DFT results

With SevenNet-l3i5 (machine-learned potential), we obtain for BiFeO3 (space group #161) (+2% biaxial strain parallel to (10-10), zero out-of-plane strain) an energy relative to the unstrained cell of 6.374 meV/atom and a mean in-plane stress, positive in tension of 3.775 GPa.

With DFT-PBEsol, we obtain for W7Mo (space group #115) a volume of 15.9 Å³ per atom.

With GFN1-xTB (tight binding), we obtain for W3MoS8 (space group Imm2) (+1.6% biaxial strain in the (010) plane, other dimensions held) (remark: doubtful) a hole mass (harmonic mean over directions) of 0.951 m_e.

With DFT-PBEsol, we obtain for Sr2ScTaO6 (space group #148) a volume of 13.0 Å³ per atom.

Calculations on a sheet of MoO2 with DFT-HSE06 yield a calculated smallest direct gap of 2.676 eV.

Calculations on NbMo3S4Se4 (space group #156) with DFT (LDA) yield a density of states within about 0.4 eV of the Fermi level of 0.205 states/eV per atom.

Calculations on a two-dimensional crystal of ScFeCl6 (in-plane strain: +2%, biaxial) with PW91 yield a net magnetic moment of 0.62 μB per atom.

Calculations on GaAlAsSb (space group #160) ((10-10) plane strained biaxially by +2%) with r²SCAN+D3(BJ) yield an energy relative to the unstrained cell of 8.214 meV/atom and a mean in-plane stress, positive in tension of 2.612 GPa.

Calculations on Zr3TiO8 (space group #123) with HSEsol yield a calculated band gap of 2.90 eV.

Calculations on NbSeTe (space group #187) (P-6m2 configuration, 35% heteroatomic pairs) with DFT (LDA) (remark: doubtful) yield a density of states within about 0.4 eV of the Fermi level of 0.797 states/eV per atom.

With DFT-PBEsol, we obtain for BaPbO3 (space group Imma) (+1% uniaxial strain along [100]) (remark: doubtful: the gap is so narrow that the bands may be inverted) a mean electron effective mass of 0.59 electron masses.

Calculations on AlB3N3As (space group #156) with DFT (LDA) yield a density of states within about 0.2 eV of the Fermi level of 0.108 states/eV per atom.

As measured, unstrained PbBr2 (Pnma) has a band gap of 4.1 eV (8 K, two-photon excitation spectroscopy). Calculations on PbBr2 (space group P42/mnm) (-1% biaxial strain in the (001) plane) with HSE06@PBE yield a calculated smallest direct gap of 3.343 eV.

Calculations on NbMoN2 (space group P-3m1) (-3% uniaxial strain along [0001], other dimensions held) with DFT-PBEsol yield a density of states within about 0.2 eV of the Fermi level of 0.367 states/eV per atom and a uniaxial stress, positive in tension of -27.05 GPa.

With DFT-r2SCAN, we obtain for KMnTa2O7 (space group #26) a net magnetic moment of 0.36 μB per atom.

With DFT (LDA), we obtain for Pb3S2Te (space group #65) an energy relative to the I4/mmm order of 6.249 meV/atom.

With PBE0, we obtain for W3MoSe7Te (space group Cm) (+2.25% shear strain between [001] and [010]) a calculated smallest direct gap of 2.334 eV.

With DFT-r2SCAN, we obtain for LuH2 (space group Fm-3m) (on the lattice of LaH2) a density of states within about 0.2 eV of the Fermi level of 0.242 states/eV per atom, a mean Fermi velocity of 6.505 10⁵ m/s, a shear modulus (Hill average) of 24.06 GPa, a Young's modulus (Hill average) of 44.60 GPa, an elastic constant C11 of 53.83 GPa and an elastic constant C12 of -7.45 GPa.

Calculations on SnSb2O6 (space group #146) (uniaxial [11-20] strain of +0.5%) with PBE+D3(BJ) yield a lattice constant c of 14.74 Å, a density of 5.630 g/cm³, a mean distance to the nearest neighbour of 2.046 Å, a shortest distance from Sn to its first shell of neighbours of 2.057 Å, a longest distance from Sn to its first shell of neighbours of 2.209 Å and a mean transverse strain of -0.216 %.

As measured, Si2N2O (Cmc21) has a formation enthalpy of -925 kJ/mol (sinoite, 298.15 K). With DFT-r2SCAN, we obtain for Si2N2O (space group #36) a formation energy of -1.83 eV per atom.

With DFT-PBEsol, we obtain for Fe7O8 (space group #166) a calculated band gap of 0.00 eV.

In experiments on unstrained In2O3 (cubic, Ia-3), the electron mass is 0.3 m_e. Calculations on Rh2O3(II)-type In2O3 (+6.75% shear, axes [010] and [100]) with DFT-PBE yield a mean electron effective mass of 0.13 electron masses.

With DFT-PBE, we obtain for ZrHfO4 (space group #115) ((001) plane strained biaxially by +2%) a strain normal to the (001) plane of -0.725 %.

Calculations on YSc2AlN4 (space group I-4m2) with DFT-r2SCAN yield a lattice constant a of 4.575 Å, a lattice constant c of 8.942 Å, a density of 4.646 g/cm³ and a mean distance to the nearest neighbour of 2.178 Å.